Al₉Nb₂Ti (space group P3̄m1, #164) / PBEsol / bulk modulus 124 GPa
HfIr₂Sc₃ (space group Fmm2, #42) / HSE06 / formation energy -0.85 eV atom⁻¹
Al₄Ge₃Mn₄Si (space group I4mm, #107) / HSE06 (remark: doubtful) / volume 16.2 Å³/atom
AlAs₄Ga₂In (space group Pmm2, #25), +0.8% equibiaxial strain in (001) / r2SCAN / lowest zone-center optical phonon frequency (negative if imaginary) 57.55 cm^-1
HgMgSe₃Zn (space group P3m1, #156) / Hartree-Fock / bulk modulus 51 GPa
Al₂Ru₃Ta (space group Cmmm, #65) / LDA (remark: doubtful: it includes the strain energy of another functional's geometry) / formation energy -0.67 eV atom⁻¹
PSe₂Ti₂ (space group C2/m, #12) / LDA / DOS near EF (about ±0.4 eV) 0.404 states/eV per atom
ε-Ag₃Sn (space group Pmmn, #59), -2% equibiaxial strain in (001) / HSE06 / volume 18.7 Å³/atom; vs experiment: unstrained Ag3Sn (Pmmn): volume 18.49 Å³/atom (diffraction)
Cr₄N (space group Cmmm, #65), under 2.5 GPa pressure / MACE-MPA-0 (machine-learned potential) / volume 10.3 Å³/atom
ClH₂I₃Y₂ (space group P3m1, #156) / LDA (remark: without LO-TO splitting) / ω_max(Γ) 1058 cm^-1
AgAu₂Lu₃Pd₆ (space group C2/m, #12) / PBEsol / formation energy -0.84 eV atom⁻¹
Heusler AlPd₂Zr (space group Fm3̄m, #225) / PBEsol (remark: without LO-TO splitting) / ω_max(Γ) 243 cm^-1